## cubic perovskite potassium calcium trifluoride
LDA results
Poisson's ratio (Voigt–Reuss–Hill average): 0.302
speed of sound (longitudinal, polycrystalline): 6.022 km s⁻¹
isotropic aggregate V$_S$: 3.208 km s⁻¹
θ$_D$ from elastic constants: 421.9 K

## NaCl-type yttrium monoarsenide
r2SCAN results
Poisson's ratio (Voigt–Reuss–Hill average): 0.214
speed of sound (longitudinal, polycrystalline): 5.355 km s⁻¹
isotropic aggregate V$_S$: 3.228 km s⁻¹
θ$_D$ from elastic constants: 364.9 K

## diamond-cubic germanium (Fd-3m, No. 227)
r2SCAN results
Poisson's ratio (Voigt–Reuss–Hill average): 0.199
Vickers hardness H$_V$ from an empirical formula: 8.324 GPa
speed of sound (longitudinal, polycrystalline): 5.279 km s⁻¹
isotropic aggregate V$_S$: 3.236 km s⁻¹
θ$_D$ from elastic constants: 374.4 K
experiment: Poisson's ratio = 0.207 (isotropic average of measured elastic constants), Knoop hardness = 800 kgf/mm² (diamond, 298 K), longitudinal speed of sound = 5.295 km/s (cubic, 0 K), transverse speed of sound = 3.2 km/s (cubic), Debye temperature = 374 K (compiled low-temperature limit)

## half-Heusler ScNiSb (F-43m)
LDA results
Poisson's ratio (Voigt–Reuss–Hill average): 0.244
speed of sound (longitudinal, polycrystalline): 5.686 km s⁻¹
isotropic aggregate V$_S$: 3.309 km s⁻¹
θ$_D$ from elastic constants: 418.4 K

## B2 nickel monoaluminide
PBEsol results
Poisson's ratio (Voigt–Reuss–Hill average): 0.302
speed of sound (longitudinal, polycrystalline): 6.785 km s⁻¹
isotropic aggregate V$_S$: 3.617 km s⁻¹
θ$_D$ from elastic constants: 529.5 K
experiment: Poisson's ratio = 0.31 (CsCl type (B2))

## La$_3$Pb (Pm-3m, No. 221)
PBE+D3(BJ) results
Poisson's ratio (Voigt–Reuss–Hill average): 0.268
speed of sound (longitudinal, polycrystalline): 3.061 km s⁻¹
isotropic aggregate V$_S$: 1.723 km s⁻¹
θ$_D$ from elastic constants: 181.1 K

## GeTiO3 (Pm-3m)
PBEsol results
Poisson's ratio (Voigt–Reuss–Hill average): 0.304
speed of sound (longitudinal, polycrystalline): 7.984 km s⁻¹
isotropic aggregate V$_S$: 4.236 km s⁻¹
θ$_D$ from elastic constants: 627.7 K

## CSiO$_4$ (F-43m, No. 216)
LDA results
Poisson's ratio (Voigt–Reuss–Hill average): 0.339
speed of sound (longitudinal, polycrystalline): 11.24 km s⁻¹
isotropic aggregate V$_S$: 5.546 km s⁻¹
θ$_D$ from elastic constants: 785.7 K